DFT results

cubic PbTiO$_3$ (Pm$\bar{3}$m) by DFT-HSE06 -> calculated least direct gap 2.74 eV, calculated band gap with spin-orbit coupling 2.69 eV
Sc$_3$AlO$_6$ (R$\bar{3}$) by r2SCAN+rVV10 -> formation energy -3.8 eV per atom
NaB6 (Pm-3m), wavelength: 1240, thickness: 10 by DFT-r2SCAN -> redness a* 43, yellowness b* 76, chroma C* 87, share of sunlight that a flat surface absorbs 34 %, transmittance of daylight through a film 10 nm thick 96 %, width of the hyperbolic range of photon energy 0.00 eV
ScCoB4 (Pbam) by Meep, on r2SCAN -> wire-grid extinction ratio at 365 nm 31.7 dB, wire-grid transmittance at 365 nm 65 %
pyrite PtN$_2$ by DFT-HSE06 -> calculated least direct gap 2.74 eV
Ti3ZnN (Cmcm) by DFT-r2SCAN -> bulk modulus 160 GPa
Ta$_2$W$_5$ (I4/mmm) by DFT-r2SCAN -> net magnetic moment 0.0 μB per atom
PrSbTe (P4/nmm) by DFT-r2SCAN -> density 7.04 g/cm³, energy above competing phases -86 meV/atom, states at Fermi level 0.23 per eV per atom
LaThTe6 (Amm2) by DFT-r2SCAN -> volume 33 Å³ per atom
caesium fluorochromate (Cc, no. 9) by HSE06, on the structure from r2SCAN, of the electrons alone, at long wavelengths -> birefringence in HSE06 0.069, refractive index in HSE06 1.576
Lu$_2$Pd$_3$Ga (P$\bar{3}$m1), start: r²SCAN by G₀W₀@r2SCAN -> lifetime of electrons at 2 eV by G0W0 7.3 fs, inelastic mean free path of electrons at 2 eV by G0W0 3.21 nm, lifetime of holes at 2 eV by G0W0 6.7 fs, inelastic mean free path of holes at 2 eV by G0W0 3.2 nm, inelastic mean free path of electrons at 5 eV by G0W0 0.9 nm
NiV$_2$Se$_4$ (C2/m) by r2SCAN+rVV10 -> volume 18 Å³ per atom [lab value: volume 17.41 Å³/atom (diffraction)]
KCa$_3$Pd$_8$ (R3m) by DFT-r2SCAN -> formation energy -0.6 eV per atom
Cd$_3$ZnS$_4$ (P$\bar{4}$3m) by DFT-r2SCAN -> density 4.63 g/cm³, energy above competing phases 13 meV/atom, cohesive energy 2.90 eV/atom
Li$_3$P (P6$_3$/mmc) by strained cells' stresses (r2SCAN+rVV10) -> longitudinal modulus, as AMSET was given it 91 GPa
defect chalcopyrite ZnGa$_2$Te$_4$, (1 0 3) facet by r2SCAN+rVV10 -> surface energy 0.5 J/m²